[r2SCAN+rVV10] Tl3SbS3 (R3m): hole mass in the heaviest direction = 0.75 mₑ, holes' distance to the next band at their edge = 0.47 eV, electrons' least distance to the next band, among the states near their edge = 1.31 eV, holes' least distance to the next band, among the states near their edge = 0.14 eV, mean mass of the heavier carrier = 0.71 mₑ; vs lab value: hole mass 0.196 m_e (light holes, 10 K, from exciton line shapes in wavelength-modulated reflection)
[r2SCAN+rVV10] CrSBr (I41md): hole mass in the heaviest direction = 6.59 mₑ, holes' distance to the next band at their edge = 0.14 eV, electrons' least distance to the next band, among the states near their edge = 0.00 eV, holes' least distance to the next band, among the states near their edge = 0.00 eV
[r2SCAN+rVV10] AgCuNa4As2 (Pmma): hole mass in the heaviest direction = 7.83 mₑ, holes' distance to the next band at their edge = 0.24 eV, electrons' least distance to the next band, among the states near their edge = 0.01 eV, holes' least distance to the next band, among the states near their edge = 0.18 eV, mean mass of the heavier carrier = 0.37 mₑ, contrast between the electrons' and the holes' directions = 1.6
[r2SCAN] PdAgRb2Cl5 (P4/mmm): hole mass in the heaviest direction = 0.675 mₑ, holes' distance to the next band at their edge = 0.82 eV, greatest mass of either carrier in any direction = 0.68 mₑ, greater of the two carriers' density-of-states masses = 0.98 mₑ
[r2SCAN] Nb3Pb2TlO10 (P3m1) (remark: or more): hole mass in the heaviest direction = 50 mₑ
[r2SCAN] Sr2LuIn3O8 (Pmn21): hole mass in the heaviest direction = 13.59 mₑ, holes' distance to the next band at their edge = 0.04 eV, electrons' least distance to the next band, among the states near their edge = 1.18 eV, holes' least distance to the next band, among the states near their edge = 0.00 eV, distance from the electrons' edge to the other spin's = 0.00 eV, distance from the holes' edge to the other spin's = 0.00 eV
[r2SCAN] galenobismutite (Bi2PbS4): hole mass in the heaviest direction = 0.96 mₑ, holes' distance to the next band at their edge = 0.11 eV, electrons' least distance to the next band, among the states near their edge = 0.00 eV, holes' least distance to the next band, among the states near their edge = 0.00 eV, distance from the electrons' edge to the other spin's = 0.00 eV, distance from the holes' edge to the other spin's = 0.00 eV
[r2SCAN+rVV10] Hf2GaSr2N5 (P3m1): hole mass in the heaviest direction = 6.76 mₑ, holes' distance to the next band at their edge = 0.00 eV, electrons' least distance to the next band, among the states near their edge = 0.86 eV, holes' least distance to the next band, among the states near their edge = 0.00 eV, limited density-of-states mass of the electrons = 1.30 mₑ
[r2SCAN] NaSnP (P63mc): hole mass in the heaviest direction = 3.73 mₑ, holes' distance to the next band at their edge = 0.93 eV, complexity factor of the holes = 13.3
[r2SCAN+rVV10] YKTe2 (R-3m): hole mass in the heaviest direction = 2.28 mₑ, holes' distance to the next band at their edge = 0.00 eV, electrons' least distance to the next band, among the states near their edge = 1.86 eV, holes' least distance to the next band, among the states near their edge = 0.00 eV
[r2SCAN+rVV10] CuAgS (Cmcm): hole mass in the heaviest direction = 2.586 mₑ, holes' distance to the next band at their edge = 0.36 eV, limited density-of-states mass of the electrons = 1.18 mₑ
[r2SCAN] AgHgPS4 (Pc): hole mass in the heaviest direction = 1.62 mₑ, holes' distance to the next band at their edge = 0.43 eV, least vertical distance from the electrons' band to the next, near its edge = 0.29 eV, holes' least distance to the next band, among the states near their edge = 0.29 eV
[r2SCAN] Pb3O4 (P42/mbc): hole mass in the heaviest direction = 1.77 mₑ, holes' distance to the next band at their edge = 0.00 eV, electrons' least distance to the next band, among the states near their edge = 0.97 eV, holes' least distance to the next band, among the states near their edge = 0.00 eV, distance from the electrons' edge to the other spin's = 0.00 eV, distance from the holes' edge to the other spin's = 0.00 eV
[r2SCAN] AuKO2 (Cmcm): hole mass in the heaviest direction = 27.3 mₑ, holes' distance to the next band at their edge = 0.09 eV, electrons' least distance to the next band, among the states near their edge = 0.00 eV, holes' least distance to the next band, among the states near their edge = 0.01 eV, distance from the electrons' edge to the other spin's = 0.00 eV, distance from the holes' edge to the other spin's = 0.00 eV
[r2SCAN+rVV10] demicheleite-(I) (BiSI): hole mass in the heaviest direction = 1.74 mₑ, holes' distance to the next band at their edge = 0.11 eV, electrons' least distance to the next band, among the states near their edge = 0.00 eV, holes' least distance to the next band, among the states near their edge = 0.00 eV
[r2SCAN] GaBaSbO (P63mc): hole mass in the heaviest direction = 4.07 mₑ, holes' distance to the next band at their edge = 0.00 eV, electrons' least distance to the next band, among the states near their edge = 0.00 eV, holes' least distance to the next band, among the states near their edge = 0.00 eV, distance from the electrons' edge to the other spin's = 0.00 eV, distance from the holes' edge to the other spin's = 0.00 eV
[a calculation of effective masses (r2SCAN on HSE06+D3's structure, without spin-orbit coupling)] ZrCd3Se2Cl6 (P2) (remark: or more): hole mass in the heaviest direction = 50 mₑ
[r2SCAN+rVV10] InBiCs2Br6 (I4/m): hole mass in the heaviest direction = 0.15 mₑ, holes' distance to the next band at their edge = 2.73 eV, electrons' least distance to the next band, among the states near their edge = 0.16 eV, holes' least distance to the next band, among the states near their edge = 2.63 eV, mean mass of the heavier carrier = 0.21 mₑ
[r2SCAN] ZrNI (R-3m): hole mass in the heaviest direction = 2.38 mₑ, holes' distance to the next band at their edge = 0.00 eV, electrons' least distance to the next band, among the states near their edge = 1.22 eV, holes' least distance to the next band, among the states near their edge = 0.00 eV, limited density-of-states mass of the electrons in r2SCAN = 1.12 mₑ
[r2SCAN+rVV10] MgCu2GeSe4 (Pmn21): hole mass in the heaviest direction = 2.25 mₑ, holes' distance to the next band at their edge = 0.15 eV, electrons' least distance to the next band, among the states near their edge = 0.45 eV, holes' least distance to the next band, among the states near their edge = 0.06 eV, greatest mass of either carrier in any direction = 2.25 mₑ
[r2SCAN+rVV10] wolframite-type ScTaO4 (P2/c): hole mass in the heaviest direction = 6.674 mₑ, holes' distance to the next band at their edge = 0.24 eV, complexity factor of the electrons = 3.6
[r2SCAN+rVV10] BaThBr6 (Pmma): hole mass in the heaviest direction = 7.58 mₑ, holes' distance to the next band at their edge = 0.06 eV, electrons' least distance to the next band, among the states near their edge = 0.00 eV, holes' least distance to the next band, among the states near their edge = 0.00 eV, mean hole mass within the layers = 3.15 mₑ
[PBE] BaYInTe3 (Imm2): hole mass in the heaviest direction = 1.23 mₑ, density-of-states mass of the holes = 0.77 mₑ, holes' distance to the next band at their edge = 1.15 eV, holes' least distance to the next band, among the states near their edge = 1.01 eV
[r2SCAN] chalcopyrite CdSiP2: hole mass in the heaviest direction = 0.56 mₑ, holes' distance to the next band at their edge = 0.28 eV, electrons' least distance to the next band, among the states near their edge = 0.65 eV, holes' least distance to the next band, among the states near their edge = 0.21 eV, distance from the electrons' edge to the other spin's = 0.00 eV, distance from the holes' edge to the other spin's = 0.00 eV; vs lab value: hole mass 0.7 m_e (chalcopyrite)